| crystal | space group | case | experiment | theory | remark | result |
|---|---|---|---|---|---|---|
| trigonal HfW₂O₈ | P3̄m1 | (0001)-plane biaxial strain: -0.8% | - | r2SCAN+D3(BJ)-ATM+SOC | - | volume 16.1 Å³/atom |
| β-SrCN₂ | - | - | - | GGA-PBEsol | - | lowest optical phonon at the zone centre (negative if imaginary) 202.9 cm⁻¹ |
| N2SeS2O2 | C2/c | - | - | DD-RSH-CAM | - | theoretical band gap 3.42 eV |
| Ag | - | ε_[111] = +1.6%, uniaxial | unstrained Ag (Fm-3m): volume = 17.06 Å³/atom (diffraction) | WC | - | volume 17.0 Å³/atom |
| orthorhombic Ba₂Au₂Zn | Immm | - | - | PET-OMat-S (machine-learned potential) | - | lowest optical phonon at the zone centre (negative if imaginary) 44.05 cm⁻¹ |
| LiTiPtAl | F-43m | - | - | GGA-PBEsol | - | volume 14.1 Å³/atom |
| Nb4VCN4 | P-6m2 | - | - | r2SCAN-L | - | volume 10.6 Å³/atom |
| tetragonal RhCuGa₂ | I4̄m2 | at the lattice parameters of CoCuGa₂ | - | GGA-PBEsol | - | density of states within about 0.2 eV of the Fermi level 0.226 states/eV per atom; mean Fermi velocity 8.282 10⁵ m/s |
| tetragonal Al₃P₂Sb | P4̄m2 | - | - | PET-MAD-S 1.6 (machine-learned potential) | - | mean lattice thermal conductivity at 300 K 26.44 W/(m K); lattice thermal conductivity across the c axis at 300 K 32.75 W/(m K); lattice thermal conductivity along the c axis at 300 K 13.82 W/(m K); mean lattice thermal conductivity at 300 K with a single isotope of each element 26.69 W/(m K) |
| Rb2HCl | P4/mmm | - | - | GGA-PBEsol | - | volume 32.2 Å³/atom |
| cubic Y₂CuPd | Fm3̄m | - | - | HSEsol | - | density of states within about 0.2 eV of the Fermi level 0.592 states/eV per atom; mean Fermi velocity 6.208 10⁵ m/s |
| Ag2ScSn | P4/mmm | - | - | PET-OMat-S (machine-learned potential) | without LO-TO splitting | highest zone-center phonon 210 cm-1 |